First-principles data

Sb substituting for P in Zn2PN3 (Cmc21) (8.33% Sb) was studied in PBEsol (remark: doubtful: the cell isn't fully relaxed), where its computed max. energy gap near E_F equals 2.213 eV and its computed energy gap between occupied and unoccupied states equals 2.213 eV. Measurements on undoped Zn2PN3 (Cmc21) find a band gap of 3.7 eV (powder, diffuse reflectance).
Within PET-MAD-S 1.6 (machine-learned potential), monoclinic AlCa₂F₈ (C2/m, No. 12) is found to have a VRH shear modulus G of 30.15 GPa, a Hill-averaged Young's modulus of 80.02 GPa, a Voigt-Reuss-Hill Poisson ratio ν_VRH of 0.327, a polycrystalline longitudinal sound velocity of 6.167 km/s, a v_t (polycrystal) of 3.128 km/s and a θ_D^el of 447.5 K.
Within PBEsol, a Ga(Zn) center in tetragonal ZnCu₃Ni₄ (I4/mmm, No. 139) (on 1 of 4 sublattice sites) is found to have a D(E) averaged from about 0.4 eV below to about 0.4 eV above E_F of 1.115 states/eV per atom.
A Va(Ti) (q = 0) center (site 2 of 2) in hexagonal Ti₄C₂AsP (P6̄m2, No. 187) (32-atom simulation cell, with respect to the elemental phases) was studied in HSE06 (remark: doubtful: it includes the strain energy of another functional's geometry), where its E_f equals 5.04 eV.
Sn substituting for Nb in Sr2AlNbO6 (Fm-3m) (1 in 4) was studied in TM (remark: doubtful), where its total spin magnetic moment of the cell equals 0.108 μB and its largest single-site spin moment (m_max) equals 0.025 μB.
hexagonal GaCu₂Y₃Mg₃ (P6̄2m, No. 189) was studied in PBEsol, where its E_form equals -0.27 eV atom⁻¹.
Within PBEsol, the (110) surface plane of cubic CoRuHfSc (F4̄3m, No. 216) (8.9 Å thin film) is found to have a work function of 4.26 eV.
Within optB86b-vdW, Pt substituting for Pd (10-fold site) in Pd2GeSi (P4mm) (1 in 16) is found to have a D(E) averaged from about 0.4 eV below to about 0.4 eV above E_F of 0.273 states/eV per atom.
The (001) surface of Y2Te3 (Fddd) (6.4 Å film) was studied in HISS, where its conduction band minimum below the vacuum level equals 3.31 eV.
Within M06-SX, a Mg(Na) center in tetragonal CrLi₂NaO₄ (I4̄2m, No. 121) (on 1 of 4 sublattice sites) is found to have a computed energy gap between occupied and unoccupied states of 0.139 eV, a total spin magnetic moment of the cell of 5 μB and a largest single-site spin moment (m_max) of 1.605 μB.
A Va(Ge) (q = 0) center in tetragonal TiGeO₄ (I4₁md, No. 109) (supercell size: 48 atoms) was studied in r²SCAN-L (remark: doubtful: the moment doesn't fit the electron count, so bands are partly filled on this k-mesh), where its computed max. energy gap near E_F equals 1.507 eV and its computed energy gap between occupied and unoccupied states equals 0.000 eV.
The (100) surface of InGa2P3 (C2) (17.7 Å film) was studied in HISS+SOC, where its computed bandgap energy equals 2.10 eV.
triclinic Si₄AsN₃O₂ (P1, No. 1) was studied in LDA (remark: doubtful: the cell and its end members may not have kept one structure), where its mixing energy relative to Si₂N₂O and Si₂As₂O in the Cmc21 structure equals 170.1 meV per atom.
The (112̄0) surface plane of rhombohedral ordered CdSe₀.₇₅Te₀.₂₅ (R3m, No. 160) (8.7 Å thin film) was studied in HSE06, where its nearest-neighbor distance averaged over all atoms equals 2.629 angstrom, its separation of the film's two opposite outermost atomic planes equals 7.561 angstrom and its minimum atomic pair distance r_min equals 2.591 angstrom.
Within PBEsol+D3, orthorhombic Ag₃PS₄ (Pmn2₁, No. 31) (remark: doubtful: it includes the strain energy of another functional's geometry) is found to have an E_form of -0.27 eV atom⁻¹.
tetragonal CuAg₃ (P4/nmm, No. 129) was studied in EAM (force field), where its atomic volume equals 15.7 Å³ per atom.
A Bi(Te) center (site 2 of 2) in rhombohedral TaTe₂H (R3m, No. 160) (on 1 of 32 sublattice sites) was studied in PET-OMat-S+D3(BJ) (machine-learned potential), where its energy of substitution equals 1.25 eV.
Within PBEsol, the (101̄0) surface plane of hexagonal SnAgSc (P6₃mc, No. 186) (11.8 Å thin film) is found to have a specific surface energy of 1.45 J/m^2.
Within HSE06, the (001) surface plane of orthorhombic MoTi₂Ge₂Si₄ (C222, No. 21) (19.6 Å thin film) is found to have a work function of 3.70 eV.
The (100) surface of SrCaSi4 (I-4m2) (10.8 Å film) was studied in v2-sregTM, where its work function equals 3.38 eV.
Within r2SCAN, RhPt4Al5 (P4/m) is found to have a D(E) averaged from about 0.4 eV below to about 0.4 eV above E_F of 0.340 states/eV per atom.
Within PBEsol, orthorhombic PdSr₂O₄ (Pbam, No. 55) (remark: without LO-TO splitting) is found to have an ω_max(Γ) of 561 cm-1.
A Pt(Ni) (q = 0) center (site 4 of 8) in orthorhombic Ni₁₂Pd₂PtFe (Pmm2, No. 25) (supercell size: 32 atoms) was studied in PBEsol, where its D(E) averaged from about 0.4 eV below to about 0.4 eV above E_F equals 1.397 states/eV per atom, its degree of spin polarisation around E_F equals -59.39 % and its largest single-site spin moment (m_max) equals 2.866 μB.
An In(Zn) center in monoclinic ZnAg₂SiS₄ (Pc, No. 7) (on 1 of 4 sublattice sites) was studied in r²SCAN+D4, where its total spin magnetic moment of the cell equals 1 μB and its largest single-site spin moment (m_max) equals 0.225 μB.
Within PET-OMat-S (machine-learned potential), an As(In) (q = 0) center (site 2 of 2) in monoclinic Al₅In₂As₇ (Cm, No. 8) (42-atom simulation cell, with respect to the elemental phases) is found to have an E_f of 1.44 eV.
Within r2SCAN, trigonal BiRu₂O₆ (P3̄1m, No. 162) is found to have a D(E) averaged from about 0.4 eV below to about 0.4 eV above E_F of 0.761 states/eV per atom.
Within PET-MAD-S 1.6 (machine-learned potential), a Pt(Al) (q = 0) center (4-fold site) in tetragonal ordered SrPt₂Ga₀.₅Al₁.₅ (P4̄m2, No. 115) (30-atom simulation cell, with respect to the elemental phases) is found to have an E_f of 0.72 eV.
monoclinic Mg₁₂S₁₀TeSe (C2, No. 5) was studied in PET-OMAD-S (machine-learned potential), where its VRH shear modulus G equals 15.89 GPa, its Hill-averaged Young's modulus equals 43.33 GPa, its maximum phonon frequency at Γ (simulation cell) equals 360.2 cm-1, its mixing energy relative to Mg₆S₅Se and Mg₆S₅Te in the C222 structure equals 0.895 meV per atom, its Voigt-Reuss-Hill Poisson ratio ν_VRH equals 0.363 and its polycrystalline longitudinal sound velocity equals 5.550 km/s.
Within r²SCAN+D3(BJ)-ATM, a Cl(Se) center (site 3 of 5) in trigonal ordered Hf₀.₆Ti₀.₄Se₂ (P3̄m1, No. 164) (on 1 of 30 sublattice sites) (remark: doubtful: it includes the strain energy of another functional's geometry) is found to have an energy of substitution of -0.50 eV.
The (110) surface of Ni (Fm-3m) (7.3 Å film) was studied in PBEsol, where its specific surface energy equals 2.70 J/m^2. As measured, Ni (Fm-3m) has a mean surface energy of 1.82 J/m².
A Sn(Mg) center in tetragonal In₈Mg (I4/mmm, No. 139) (on 1 of 4 sublattice sites) was studied in WC, where its D(E) averaged from about 0.4 eV below to about 0.4 eV above E_F equals 0.456 states/eV per atom.
Within r²SCAN+D3(BJ)-ATM, the (010) surface plane of monoclinic GaIn₂P₂As (Cm, No. 8) (10.2 Å thin film) is found to have a computed E_g^dir of 1.484 eV.